Calculated properties

compound  space group  theory  ΔEf [eV/atom]  experiment
WTc4  I4/m  r²SCAN  0.12  -
NaB2F7  P21  r2SCAN+rVV10  -3.12  -
RbGeBrF3  Cm  r²SCAN  -2.36  -
MgAl2  Immm  r²SCAN  0.04  -
tetragonal YOF  -  optB86b-vdW  -4.07  YOF (R-3m): formation enthalpy = -1235 kJ/mol (powder, 298 K, oxide melt drop solution calorimetry)
Zr2SnO5  P21/c  r²SCAN  -3.13  -
Y2BiThO4  P4/mmm  r2SCAN+rVV10  -3.44  -
RbAcO2  R-3m  HSE06  -2.56  -
BiGaO3  P63  r²SCAN  -1.57  -
RbGeCl2F  P21/m  r2SCAN+rVV10  -1.89  -
Zr4CuSi  I422  r²SCAN  -0.44  -
La3O4Br  P4/mmm  r²SCAN  -3.52  -
CICl3  R3m  rev-vdW-DF2  -0.05  -
MgIr3B  Pm-3m  r²SCAN  -0.30  -
Zn3In2Te6  R3  HSE06+D3  -0.45  -
monoclinic Ga2Se3  -  r2SCAN+rVV10  -0.69  Ga2Se3 (phase not stated): formation enthalpy = -406 kJ/mol (298 K, emf cell)
Hf2TlC  P63/mmc  r²SCAN  -0.72  -
SrI2  Pnma  r2SCAN+rVV10  -1.92  SrI2 (Pbca): formation enthalpy = -135.5 kcal/mol, or -1.959 eV/atom (298 K)
MgCN2  F222  r²SCAN  -0.65  MgCN2 (R-3m): formation enthalpy = -61 kcal/mol, or -0.661 eV/atom (298 K)
Li2InSb  Fm-3m  HSE06  -0.43  -
Li2PdAl  F-43m  r²SCAN  -0.51  -
ilmenite MgSnO3  -  vdW-DF3-opt2  -2.27  -
Ga11P9Se2S  I212121  HSE06  -0.56  -
rhombohedral perovskite CsGeCl3  -  GGA-PBEsol  -1.41  -